Calculated properties

When rutile SnO$_2$ (+3.6% shear deformation between [001] and [100]) is calculated with GLLB-SC, the theoretical band gap is 3.01 eV. Measurements on unstrained SnO2 (tetragonal, P42/mnm) find a band gap of 3.6 eV. We ran PBE on SnGeO4 (P21/c) (-0.5% biaxial strain in the (001) plane) and found that its lattice constant a is 5.513 Å, its lattice constant b is 4.670 Å, its lattice constant c is 5.567 Å, its density is 6.392 g/cm³, its mean distance to the nearest neighbour is 1.936 Å and its shortest distance from Ge to its first shell of neighbours is 1.883 Å. We ran PBE on Al$_3$BSb$_4$ (No. 215) (-3% uniaxial deformation along [001]) and found that its density is 4.505 g/cm³, its mean distance to the nearest neighbour is 2.481 Å, its shortest distance from Sb to its first shell of neighbours is 2.368 Å, its longest distance from Sb to its first shell of neighbours is 2.678 Å and its mean transverse strain is 1.004 %. We ran PBEsol on YBiV$_2$O$_8$ (yttrium bismuth vanadium oxide) (No. 82) and found that its volume is 12.1 Å³/atom. We ran MACE-MPA-0 (machine-learned potential) on ScTaSbP (No. 187) (ordered, space group P-6m2, 5% unlike pairs) and found that its volume is 20.1 Å³/atom. When Ru$_6$GaSn intermetallic (No. 187) is calculated with SevenNet-l3i5 (machine-learned potential), the energy of formation is 0.10 eV/atom. We ran r²SCAN on PdHgPb$_4$ intermetallic (No. 97) (+1% uniaxial deformation along [001]) and found that its volume is 26.4 Å³/atom. When ordered MgIn$_{0.5}$Al$_{1.5}$O$_4$ (No. 166) is calculated with PBEsol, the volume is 10.3 Å³/atom. When In2S2Te (I41md) is calculated with SevenNet-0 (machine-learned potential), the energy of formation is -0.51 eV/atom. When GaAl$_5$N$_6$ (gallium aluminum nitride) (No. 156) is calculated with SCAN, the theoretical band gap is 4.12 eV. We ran GFN1-xTB (tight binding) on rock-salt GaN (Fm-3m) and found that its volume is 11.0 Å³/atom. Measurements on GaN (P63mc) find a volume of 11.52 Å³/atom (diffraction). We ran CHGNet 0.3.0 (machine-learned potential) on SrBaZr2O6 (P4/mmm) (remark: without LO-TO splitting) and found that its top optical phonon is 722 cm-1. We ran PBEsol on CsPbBr$_3$ (cesium lead bromide) (No. 38) (uniaxial ε_[010] = +2.4%, ε$_⊥$ = 0) and found that its mean electron mass is 0.22 m_e. We ran MACE-MPA-0+D3(BJ) (machine-learned potential) on YIn$_4$N$_5$ (yttrium indium nitride) (No. 71) and found that its lowest optical phonon at the zone centre (negative if imaginary) is 91.25 cm⁻¹. When LiTaO3 (R-3c) (at 4 GPa) is calculated with PBE, the volume is 10.6 Å³/atom. Experimentally, LiTaO3 (R3c) at ambient pressure has a volume of 10.57 Å³/atom (293 K, diffraction). We ran TPSS on Cu2AlGaO4 (P-3m1) (-3% biaxial strain in the (0001) plane, other dimensions held) and found that its mean electron mass is 0.55 m_e. We ran PBE+D3(BJ) on BiGaSeTe$_2$ (No. 160) and found that its volume is 28.2 Å³/atom. We ran SevenNet-0 (machine-learned potential) on VTi$_3$Si$_2$Ge$_2$ (No. 6) (+1.2% equibiaxial strain in (010)) and found that its volume is 15.2 Å³/atom. We ran PET-MAD-S 1.6 (machine-learned potential) on ordered Al$_{0.75}$Ga$_{0.25}$Te (No. 97) (at 3 GPa) and found that its volume is 26.1 Å³/atom. We ran PBE+D3 on Cd$_5$HgS$_2$Se$_4$ (No. 156) and found that its volume is 27.1 Å³/atom. When a nanosheet of As$_2$S$_3$ (uniaxial strain ε$_{yy}$ = -1%, y in-plane and ⊥ shortest lattice vector) is calculated with PBEsol, the lattice constant a is 5.880 Å, the lattice constant b is 8.432 Å, the mean distance to the nearest neighbour is 2.270 Å, the height between the outermost atoms is 2.557 Å, the shortest distance from S to its first shell of neighbours is 2.267 Å and the longest distance from S to its first shell of neighbours is 2.294 Å. We ran BLYP on cubic K$_2$SiF$_6$ (No. 225) (+1.6% uniaxial deformation along [001]) and found that its volume is 15.1 Å³/atom. In experiments on unstrained K2SiF6 (Fm-3m), the volume is 14.47 Å³/atom (diffraction). When galena (PbS) (+0.75% equibiaxial strain in (001)) is calculated with PBE, the theoretical smallest direct gap is 0.538 eV. In experiments on unstrained PbS (rocksalt, Fm-3m), the smallest direct gap is 0.41 eV (300 K). When In4SiGe3O14 (R-3m) (-3% uniaxial strain along [1-100], other dimensions held) is calculated with PBE, the energy relative to the unstrained cell is 9.669 meV/atom and the uniaxial stress, positive in tension is -10.14 GPa.